Computed values

1. Cd₂O₄SnZn in P2/m, at 16 GPa: r²SCAN average volume per atom 12.0 Å3/atom
2. YHfPt6 in Amm2: MACE-MPA-0 (machine-learned potential) isotropic aggregate VS 2.282 km/s, ΘD (elastic) 295.6 K
3. Mo₂NV in P6₃/mmc: GGA-PBEsol formation energy -0.09 eV atom⁻¹
4. F₆MgRb₂Zn in Fm-3m, on the lattice of Rb2MgCdF6: HSE06+BSE lowest direct exciton binding energy 2.170 eV, photon energy of the first optically allowed exciton resonance 6.242 eV, BSE refractive index at 589 nm 1.551
5. CO₂ in P4₂/mnm, at 1 GPa: PBEsol+D3 lowest q = 0 optical phonon frequency ν_opt (minus sign if imaginary) 114.2 cm^-1
6. B₃InN₂Sb₂ in Pmm2: HSEsol computed energy band gap 0.00 eV
7. AgIr₂PtW₄ in Pmm2, +0.5% biaxial strain in the (001) plane: GGA-PBEsol density of states N(E) averaged over approximately EF ± 0.2 eV 0.533 states/eV per atom, total energy per atom referenced to zero strain 1.421 meV/atom, average in-plane stress (tensile positive) 3.184 GPa
8. SeTeZr in I2₁2₁2₁: evGW0@r2SCAN computed energy band gap 2.33 eV
9. Na2ZnF4 in I4/mmm: GLLB-SC computed min. direct gap 9.205 eV
10. BaF₆Ir in R-3m, +1.5% uniaxial strain along [11-20]: SevenNet-0 (machine-learned potential) average volume per atom 15.6 Å3/atom; vs observed: unstrained BaF6Ir (R-3): volume 14.38 Å³/atom (293 K, diffraction)
11. Na2MgHgF6 in R3, R3 order with 77% unlike pairs: GGA-PBEsol formation energy -2.58 eV atom⁻¹
12. C₄H₅BrClN₃ in P-1, at 1.5 GPa: r2SCAN+D3(BJ) lowest q = 0 optical phonon frequency ν_opt (minus sign if imaginary) 57.93 cm^-1
13. Al₅As₄InSb₂ in P3m1: r²SCAN formation energy -0.42 eV atom⁻¹
14. MnSn₂ in I4/mmm: MS-B86bl (remark: not the ground state) average volume per atom 22.1 Å3/atom; vs observed: MnSn2 (I4/mcm): volume 20.13 Å³/atom (diffraction)
15. C5FeO5 in C2/c, at 1 GPa: HSE06+D3 computed min. direct gap 4.868 eV
16. PS2 in C2, on the lattice of AsS2: HSE06+D3 mean nearest-neighbour (NN) spacing 2.102 Å, mean bond length between the P site and its 3 nearest neighbours 2.139 Å
17. Fe₃Ge in Pm-3n: mBEEF net spin moment 1.98 Bohr magnetons per atom; vs observed: Fe3Ge (hexagonal D0_19 (ε), P63/mmc): saturation moment per atom 1.65 μB (0 K)
18. HgK₄P₂ in R-3m, +1% biaxial strain in the (11-20) plane: HSE06@PBE computed energy band gap 1.53 eV
19. Ag₃Al₃Co₂ in P4/mmm: SOGGA net spin moment 0.11 Bohr magnetons per atom
20. TlCdCrCl6 in P312: SevenNet-0 (machine-learned potential) lowest q = 0 optical phonon frequency ν_opt (minus sign if imaginary) 34.70 cm^-1
21. FeGa₃Ir₂ in P4/mmm: GGA-PBEsol average volume per atom 13.0 Å3/atom
22. CsAsF4 in C2: SCAN (remark: doubtful: it includes the strain energy of another functional's geometry) formation energy -2.59 eV atom⁻¹
23. Sc6MgZnO2 in Fm-3m, +0.8% biaxial strain in the (110) plane: GGA-PBEsol average volume per atom 17.0 Å3/atom
24. InNi₄ in Immm, no spin: r²SCAN lattice parameter along the a axis 2.783 Å, lattice constant b 3.241 Å, lattice constant c 13.61 Å, mass per unit volume 9.455 g cm⁻³, mean nearest-neighbour (NN) spacing 2.474 Å
25. NiRuSi₃Ti in R3m: r²SCAN formation energy -0.49 eV atom⁻¹
26. Hg₂MgTe₆Zn₃ in P3m1, -2.4% biaxial strain in the (10-10) plane: HSE average volume per atom 31.0 Å3/atom
27. O₁₂Sn₃SrTi₄ in Amm2, at 12 GPa: r²SCAN directionally averaged hole effective mass (harmonic mean) 0.573 mₑ
28. C₆H₇NSe₃ in P2₁/m: HISS computed energy band gap 2.04 eV
29. L10 PtV: MN12-SX computed energy band gap 0.00 eV
30. CdCu₄S₄Se₄Si₂Zn in P1: N12-SX computed energy band gap 2.03 eV
31. AuErZn₄ in F-43m: PET-OMat-S (machine-learned potential) average volume per atom 17.3 Å3/atom
32. Co₂Ru₃ in I4/mmm, -1.2% uniaxial strain along [001]: GGA-PBEsol (remark: doubtful) net spin moment 0.48 Bohr magnetons per atom